DFT results

Within MVS, Ni<sub>5</sub>Ag<sub>3</sub> (space group Cmmm) is found to have a density of states N(E) averaged over approximately E<sub>F</sub> ± 0.2 eV of 1.364 states/eV per atom, a spin polarisation in the vicinity of the Fermi level of -79.28 % and a maximum site-projected spin moment of 0.724 Bohr magnetons. HfZr<sub>2</sub>Cu (space group P4/mmm) was studied in sX-LDA, where its density of states N(E) averaged over approximately E<sub>F</sub> ± 0.2 eV equals 0.737 states/eV per atom and its mean magnitude of the group velocity on the Fermi surface equals 3.224 10⁵ m/s. Within SCAN+rVV10, NbPtSi (space group P6<sub>3</sub>mc) is found to have a density of states N(E) averaged over approximately E<sub>F</sub> ± 0.2 eV of 0.644 states/eV per atom. Within DFT (PBEsol), TaIr<sub>2</sub> (space group Cmcm) is found to have a computed E<sub>g</sub> of 0.00 eV. Within rev-vdW-DF2, SrPdAuAg (space group I-4m2) (remark: doubtful: it includes the strain energy of another functional's geometry) is found to have an E<sub>f</sub> of -0.35 eV/atom. Within r2SCAN meta-GGA, YCuSi (space group Cmcm) is found to have a lattice constant a of 4.107 Å, a b of 7.101 Å, a cell length c of 7.655 Å, a ρ<sub>calc</sub> of 5.372 g/cc, a mean nearest-neighbor separation of 2.593 Å and an average nearest-neighbor distance around Y (CN = 12) of 3.045 Å. Ca2InCuP2 (space group P-6m2) (on the lattice of Ca2AuCuP2) was studied in HSE06 hybrid DFT, where its computed E<sub>g</sub> equals 0.00 eV. MgHgSn<sub>2</sub>P<sub>4</sub> (space group I-4) (+1.6% strain applied along the [001] axis) was studied in MACE-MPA-0 (machine-learned potential), where its lowest optical phonon frequency at Γ (imaginary shown as negative) equals 37.31 1/cm. As measured, C2HgN2 (I-42d) at ambient pressure has a highest zone-centre phonon of 2194 cm⁻¹ (infrared spectroscopy). Within HSE06+D3(BJ), C<sub>2</sub>HgN<sub>2</sub> (space group I-42d) (0.5 GPa) (remark: without LO-TO splitting) is found to have a maximum zone-center phonon frequency (no LO-TO splitting) of 2322 1/cm. Within HSEsol, K<sub>3</sub>TaSe<sub>3</sub>S (space group Cm) is found to have a computed lowest direct bandgap of 3.589 eV and a hole effective mass (harmonic mean over directions) of 1.284 mₑ. Within MACE-MPA-0 (machine-learned potential), Ti<sub>2</sub>Pt<sub>2</sub>GeSi (space group R3m) is found to have an E<sub>f</sub> of -0.91 eV/atom. Within HSE06+D3(BJ), Sn<sub>2</sub>TiS<sub>2</sub>Se<sub>4</sub> (space group P-3m1) is found to have a computed E<sub>g</sub> of 0.76 eV. Within r2SCAN meta-GGA, HfTiSi<sub>2</sub>O<sub>8</sub> (space group C222) is found to have a computed E<sub>g</sub> of 2.82 eV. MgZn4Se3Te2 (space group R3m) was studied in PET-MAD-S 1.6 (machine-learned potential) (remark: without LO-TO splitting), where its maximum zone-center phonon frequency (no LO-TO splitting) equals 301 1/cm. Within HSE06 hybrid DFT, SrPtZn (space group P6<sub>3</sub>/mmc) (remark: without LO-TO splitting) is found to have a maximum zone-center phonon frequency (no LO-TO splitting) of 190 1/cm. Ba<sub>2</sub>SrNAs (space group P4/mmm) was studied in PET-MAD-S 1.6+D3(BJ) (machine-learned potential), where its lowest optical phonon frequency at Γ (imaginary shown as negative) equals -31.55 1/cm. Within r2SCAN meta-GGA, CuAl<sub>3</sub>P<sub>2</sub>Se<sub>2</sub> (space group P-4m2) is found to have an E<sub>f</sub> of -0.75 eV/atom. Na2LiRhH6 (space group P-3m1) was studied in HSE06 hybrid DFT, where its computed E<sub>g</sub> equals 3.98 eV. KAgH3 (space group I4/mmm) was studied in HSE06 hybrid DFT, where its lowest optical phonon frequency at Γ (imaginary shown as negative) equals 59.05 1/cm. Within TASK, InGaSTe<sub>2</sub> (space group Cc) ((001) plane strained biaxially by -1.5%) is found to have a computed lowest direct bandgap of 2.276 eV. In experiments on MoRh2 (ε, hexagonal, P63/mmc), the band gap is 0 eV (a metal, no gap). Within HSE06 hybrid DFT, MoRh<sub>2</sub> (space group Cmcm) is found to have a computed E<sub>g</sub> of 0.00 eV. As measured, unstrained SiP (Cmc21) has a band gap of 1.71 eV. Within r²SCAN50, SiP (space group P-3m1) ((0001) plane strained biaxially by -0.5%) is found to have a computed lowest direct bandgap of 4.989 eV. Within PBEsol0, BaMgPO<sub>4</sub>F (space group C2/c) is found to have a computed E<sub>g</sub> of 7.77 eV. Within DFT (PBEsol), HgMg<sub>3</sub>Te<sub>3</sub>Se (space group Pm) is found to have a bulk modulus B<sub>0</sub> of 39 GPa.